{"compound": "BiFePb₂O₆", "space_group": "P4/mmm, #123", "method": "PET-OMat-S (machine-learned potential)", "V/N [Å^3/atom]": 14.3}
{"compound": "In₂BiSbTe₆", "system": "ultrathin sheet, uniaxial Δa/a0 = +2% at fixed transverse dimensions, with a the shortest lattice vector", "method": "GGA-PBE", "remark": "doubtful", "CBM depth below vacuum [eV]": 5.14}
{"compound": "MnBaSb₂", "space_group": "I4/mmm, #139", "method": "SevenNet-l3i5 (machine-learned potential)", "remark": "not the ground state", "V/N [Å^3/atom]": 31.0, "experimental value": "volume = 31.22 Å³/atom (diffraction)"}
{"compound": "MgCdZn2S4", "space_group": "Amm2", "system": "+2.4% biaxial strain in the (010) plane", "method": "WC", "CBM effective mass [m₀]": 0.16}
{"compound": "fcc Fe", "space_group": "Fm-3m", "method": "GGA-PBE", "remark": "not the ground state", "Debye temperature ΘD from the average sound velocity [K]": 603.3, "experimental value": "Fe (phase not stated): Debye temperature = 453 K (calorimetric, average over temperature range)"}
{"compound": "berlinite-type GaPO₄", "system": "-0.5% strain applied along the [11-20] axis", "method": "PET-OMAD-S (machine-learned potential)", "E(ε) − E(0) [meV per atom]": 0.062, "longitudinal stress in uniaxial tension (+) or compression (−) [GPa]": -0.280}
{"compound": "TiZnCTe", "space_group": "R3m, #160", "method": "GGA-PBE", "G_Hill [GPa]": 18.03, "Hill-averaged Young's modulus [GPa]": 47.77, "C11 [GPa]": 89.25, "C12 [GPa]": 19.63, "C13 [GPa]": 23.24, "C33 [GPa]": 98.44}
{"compound": "CdCaCl₄", "space_group": "C2/m, #12", "method": "r2SCAN meta-GGA", "calculated minimum direct band gap [eV]": 4.441}
{"compound": "rock-salt PbSe", "space_group": "Fm-3m", "system": "-2% uniaxial strain along [111]", "method": "WC", "E(ε) − E(0) [meV per atom]": 1.508, "longitudinal stress in uniaxial tension (+) or compression (−) [GPa]": -0.813}
{"compound": "ordered BiSbS₁.₅Te₁.₅", "space_group": "Cm, #8", "method": "PET-MAD-S 1.6+D3(BJ) (machine-learned potential)", "G_Hill [GPa]": 17.01, "Hill-averaged Young's modulus [GPa]": 42.59, "Poisson's ratio from the Hill-averaged bulk and shear moduli": 0.252}
{"compound": "ordered Sn₀.₇₅Si₀.₂₅O₂", "space_group": "C2/m, #12", "system": "biaxially strained by -1% in the (001) plane", "method": "GGA-PBEsol", "CBM effective mass [m₀]": 0.23}
{"compound": "Ga₂AlYN₄", "space_group": "Pm, #6", "method": "r2SCAN+D3(BJ)", "CBM effective mass [m₀]": 0.23}
{"compound": "AlYN₂", "space_group": "R-3m, #166", "method": "GGA-PBE", "calculated minimum direct band gap [eV]": 1.103}
{"compound": "ordered Ba₀.₅Sr₀.₅ZrO₃", "space_group": "Pmm2, #25", "method": "vdW-DF", "remark": "doubtful", "harmonic mean of the directional hole effective masses [m₀]": 1.619}
{"compound": "Mg3SeTe2", "space_group": "Imm2", "method": "r2SCAN meta-GGA", "remark": "without LO-TO splitting", "highest phonon wavenumber at q = 0 (without LO–TO splitting) [cm^-1]": 285}
{"compound": "As₈Te₉", "space_group": "R-3m, #166", "method": "GGA-PBE", "density of states within about 0.4 eV of the Fermi energy [states/eV per atom]": 0.179}
{"compound": "TlCsBr₃", "space_group": "Fm-3m, #225", "method": "DFT-LDA", "remark": "doubtful: the gap is so narrow that the bands may be inverted", "harmonic mean of the directional hole effective masses [m₀]": 0.520}
{"compound": "ScB₅P₆", "space_group": "P-62m, #189", "system": "at p = 2 GPa", "method": "DFT-LDA", "density of states within about 0.4 eV of the Fermi energy [states/eV per atom]": 0.151}
{"compound": "TiN", "system": "-0.5% strain applied along the [001] axis", "method": "GFN1-xTB (tight binding)", "remark": "without LO-TO splitting", "highest phonon wavenumber at q = 0 (without LO–TO splitting) [cm^-1]": 295}
{"compound": "YNbO4", "space_group": "P-4m2", "system": "at 4 GPa", "method": "GGA-PBEsol", "calculated minimum direct band gap [eV]": 2.068, "experimental value": "YNbO4 (C2/c): optical gap = 4.4 eV (at an unstated temperature, from Tauc plots of transmittance, on a single crystal)"}
{"compound": "ZrLi₅NAs₂", "space_group": "P4/mmm, #123", "method": "GGA-PBEsol", "frequency of the lowest Γ-point optical mode (negative values denote imaginary frequencies) [cm^-1]": -105.4}
{"compound": "Al₂Ga₃InN₆", "space_group": "Cm, #8", "system": "biaxially strained by -0.75% in the (001) plane", "method": "SevenNet-0 (machine-learned potential)", "V/N [Å^3/atom]": 11.9}
{"compound": "Co₉Fe", "space_group": "P-6m2, #187", "system": "ε = +4.5% along [1-100], all other strain components zero", "method": "GGA-PBEsol", "density of states within about 0.2 eV of the Fermi energy [states/eV per atom]": 0.977, "spin polarization ratio near the Fermi energy [%]": -66.16, "largest single-site spin moment (m_max) [Bohr magnetons]": 2.569}
{"compound": "AlBN₂", "space_group": "P3m1, #156", "system": "-3% strain applied along the [11-20] axis", "method": "PET-MAD-S 1.6 (machine-learned potential)", "E(ε) − E(0) [meV per atom]": 8.475, "longitudinal stress in uniaxial tension (+) or compression (−) [GPa]": -10.52}